DFT results

Within DFT-PBEsol, GaAlN₂ (R-3m) is found to have a V/N of 8.9 Å³ per atom.
hexagonal lanthanum oxide (P-3m1) (ε_[1-100] = +0.75%, uniaxial) was studied in DFT-PBEsol (remark: without LO-TO splitting), where its highest-frequency Γ mode without LO–TO splitting equals 439 cm^-1. In the lab, unstrained La2O3 (P-3m1) shows a highest zone-centre phonon of 408 cm⁻¹ (single crystal, Raman spectroscopy).
Within DFT-PBE, MnPdTe₂ (P-3m1) (ε_[0001] = -1.5%, uniaxial) is found to have a density of states within about 0.2 eV of the Fermi energy of 0.522 states/eV per atom, a DOS spin polarization near EF of 13.02 % and a maximum site-projected spin moment of 3.423 μ_B.
Within DFT-PBE, CoNiGeSi (P2₁) (-1% (001) biaxial strain) is found to have a V/N of 11.9 Å³ per atom.
LaYAl₂O₆ (R32) (-1.5% biaxial strain in (0001), no Poisson relaxation) was studied in DFT-PBE, where its calculated energy gap equals 4.54 eV.
LiAgCl₂ (R-3m) was studied in DFT-PBEsol, where its average electron effective mass equals 0.55 m0.
silver nitrate (R3m) was studied in DFT-PBE, where its elastic tensor component C11 equals 57.60 GPa, its elastic tensor component C12 equals 50.84 GPa, its elastic tensor component C13 equals 5.69 GPa, its elastic tensor component C33 equals 21.00 GPa and its elastic tensor component C44 equals -0.26 GPa.
Within CHGNet 0.3.0+D3(BJ) (machine-learned potential), rock-salt lithium chloride (under 3 GPa) is found to have a V/N of 15.0 Å³ per atom. In experiments on LiCl (Fm-3m) at ambient pressure, the volume is 17.00 Å³/atom (diffraction).
A two-dimensional structure of phosphorus trioxide was studied in MACE-MPA-0+D3(BJ) (machine-learned potential), where its E_form equals -1.65 eV per atom.
Within DFT-PBEsol, CoNiO₃ (R-3) (-4.5% (0001) biaxial strain) is found to have a net magnetization of 0.20 Bohr magnetons per atom.
CdSnSi2O7 (C2) was studied in DFT-PBEsol, where its average electron effective mass equals 0.35 m0.
A sheet of MoSSe (+2.4% biaxial strain in its plane) was studied in GFN1-xTB (tight binding), where its lowest optical phonon frequency at Γ (imaginary shown as negative) equals 92.54 cm^-1.
Within PET-MAD-S 1.6 (machine-learned potential), a two-dimensional structure of PtSSe is found to have an E_form of -0.43 eV per atom.
A sheet of Ge2PBr (-2% biaxial strain in its plane) was studied in HSE03, where its calculated energy gap equals 1.26 eV.
Within SevenNet-0 (machine-learned potential), ScPb₂TaO₆ (P4/mmm) is found to have a lowest optical phonon frequency at Γ (imaginary shown as negative) of -154.4 cm^-1.
Al₃B₃N₅As (Amm2) was studied in DFT (LDA), where its V/N equals 12.0 Å³ per atom.